{"compound": "orthorhombic Ge2N2O", "space_group": "Cmc2_1, #36", "expt.": "volume 13.68 Å³/atom (diffraction)", "method": "PBEsol", "volume per atom [A^3/atom]": 13.9}
{"compound": "rhombohedral BaTiO3", "space_group": "R3m", "system": "+2% uniaxial strain along [0001]", "expt.": "unstrained BaTiO3 (R3m): volume 12.84 Å³/atom (diffraction)", "method": "PBE", "volume per atom [A^3/atom]": 13.8}
{"compound": "hexagonal PrHg2", "space_group": "P6/mmm, #191", "method": "PBE", "remark": "not the ground state", "volume per atom [A^3/atom]": 26.3}
{"compound": "monoclinic ZrTi3Si4", "space_group": "Pm, #6", "system": "biaxial ε_∥ = -3%, (001) plane", "method": "PET-OMat-S (machine-learned potential)", "volume per atom [A^3/atom]": 15.2}
{"compound": "cubic PrN (praseodymium mononitride)", "space_group": "Fm-3m, #225", "system": "biaxial ε_∥ = -0.5%, (001) plane", "expt.": "unstrained PrN (Fm-3m): volume 17.12 Å³/atom (diffraction)", "method": "SevenNet-0 (machine-learned potential)", "volume per atom [A^3/atom]": 17.7}
{"compound": "trigonal HgZnS2", "space_group": "P3m1, #156", "system": "+0.8% strain applied along the [0001] axis", "method": "PBE", "volume per atom [A^3/atom]": 23.5}
{"compound": "C", "space_group": "Ia-3", "expt.": "C (Fd-3m): volume 5.67 Å³/atom (diffraction)", "method": "r2SCAN", "volume per atom [A^3/atom]": 5.6}
{"compound": "2H-gallium(III) antimonide", "system": "at p = 2 GPa", "method": "PET-MAD-S 1.6 (machine-learned potential)", "volume per atom [A^3/atom]": 27.9}
{"compound": "orthorhombic GaB7N8", "space_group": "Imm2, #44", "system": "at p = 1 GPa", "method": "rev-vdW-DF2", "volume per atom [A^3/atom]": 9.5}
{"compound": "orthorhombic Ta2SiGe", "space_group": "Pmm2, #25", "system": "+0.5% strain applied along the [010] axis", "method": "PET-OMAD-S (machine-learned potential)", "volume per atom [A^3/atom]": 16.0}
{"compound": "AgCu6In5", "space_group": "P3m1", "method": "r2SCAN", "volume per atom [A^3/atom]": 17.7}
{"compound": "tetragonal Pt2Si (diplatinum silicide)", "space_group": "I4/mmm, #139", "expt.": "volume 15.49 Å³/atom (diffraction)", "method": "PET-OMAD-S (machine-learned potential)", "remark": "doubtful", "volume per atom [A^3/atom]": 15.2}
{"compound": "hexagonal Pd6Ge2Si", "space_group": "P-6, #174", "system": "biaxial ε_∥ = -3.6%, (0001) plane", "method": "PET-MAD-S 1.6 (machine-learned potential)", "volume per atom [A^3/atom]": 14.7}
{"compound": "trigonal Lu2Bi2AsCl", "space_group": "P3m1, #156", "method": "r²SCAN+D3(BJ)", "volume per atom [A^3/atom]": 28.1}
{"compound": "trigonal PbSi7C8", "space_group": "P3m1, #156", "system": "at p = 10 GPa", "method": "PET-OMat-S (machine-learned potential)", "volume per atom [A^3/atom]": 10.8}
{"compound": "cubic HgTe (mercuric telluride)", "space_group": "F-43m, #216", "expt.": "volume 33.50 Å³/atom (diffraction)", "method": "PBE", "volume per atom [A^3/atom]": 36.7}